Calculated properties

AlBPSb [R3m, No. 160], on the lattice of GaBPSb
functional: HSE06@PBE
calculated minimum direct energy gap: 2.084 eV

WO3 [Im-3, No. 204]
functional: DFT (LDA)
calculated minimum direct energy gap: 0.530 eV
measured: WO3 (P21/c): smallest direct gap 3.5 eV (direct optical gap, photoelectrochemical)

Ga2Te5 [I4/m]
functional: DFT (PBE)
calculated minimum direct energy gap: 0.760 eV
measured: Ga2Te5 (I4/m): smallest direct gap 1.36 eV (film, optical absorption corrected for scattering)

Zn4SeTe3 [Pmm2]
functional: HSE06@PBE
calculated minimum direct energy gap: 1.966 eV

InAlPAs [Pmm2], +1% uniaxial strain along [100]
functional: MS2
calculated minimum direct energy gap: 1.584 eV

SrZrO3 [Pnma, No. 62]
functional: DFT (PBE)
calculated minimum direct energy gap: 3.845 eV

PbGeCl6 [P312]
functional: PBE+D3(BJ)
calculated minimum direct energy gap: 2.297 eV

ordered Cd0.5Hg0.5S [P-4m2, No. 115], +2% uniaxial strain along [110], other dimensions held
functional: PBE0@PBE
calculated minimum direct energy gap: 1.803 eV

Mg3SeTe2 [Imm2], +3% uniaxial strain along [100]
functional: DFT (PBEsol)
calculated minimum direct energy gap: 2.185 eV

Sb2AsPO10 [C2, No. 5], -1.5% uniaxial strain along [001]
functional: HSE06@PBE
calculated minimum direct energy gap: 3.970 eV

HfSe2O6 [P21/c]
functional: PBE0+D3(BJ)-ATM
calculated minimum direct energy gap: 6.482 eV

AuAlSe2 [Pmn2_1, No. 31], +1.2% uniaxial strain along [100]
functional: PBE0@PBE
calculated minimum direct energy gap: 1.741 eV

Al3PAs2 [P3m1, No. 156]
functional: HSE03
calculated minimum direct energy gap: 2.805 eV

ordered ScIn0.5Ga0.5O3 [P-6m2, No. 187], at 6 GPa
functional: HSEsol
calculated minimum direct energy gap: 4.401 eV

Sc2Hg3Sb4 [P-43m], at 1 GPa
functional: DFT (PBEsol)
calculated minimum direct energy gap: 0.576 eV

CaPbZr2S6 [Pmm2, No. 25]
functional: DFT (PBE)
calculated minimum direct energy gap: 0.855 eV

Ge3Sn3N8 [P-6]
functional: HSE06@PBE
calculated minimum direct energy gap: 2.002 eV

ZnSnO2 [P2_1/m, No. 11]
functional: r2SCAN+D3(BJ)
calculated minimum direct energy gap: 1.702 eV

ordered MoS1.25Te0.75 [Pm, No. 6], +2% uniaxial strain along [010]
functional: HSE06@PBE
calculated minimum direct energy gap: 1.513 eV

MoSTe [R3m], -2.4% biaxial strain in the (0001) plane, other dimensions held
functional: HSE06@PBE
calculated minimum direct energy gap: 1.750 eV

Ba2S3 [I41md]
functional: GLLB-SC
calculated minimum direct energy gap: 3.124 eV

ordered Sr2AlTa0.5Nb0.5O6 [I4/mmm, No. 139]
functional: DFT (LDA)
calculated minimum direct energy gap: 0.671 eV

Cd3Se3O10 [P21], -1.5% biaxial strain in the (010) plane
functional: DFT (PBEsol)
calculated minimum direct energy gap: 3.173 eV
measured: unstrained Cd3Se3O10 (P21): band gap 4.39 eV (298 K, UV-vis diffuse reflectance)

Ge2SbBiTe5 [P3m1, No. 156]
functional: rev-vdW-DF2
calculated minimum direct energy gap: 0.426 eV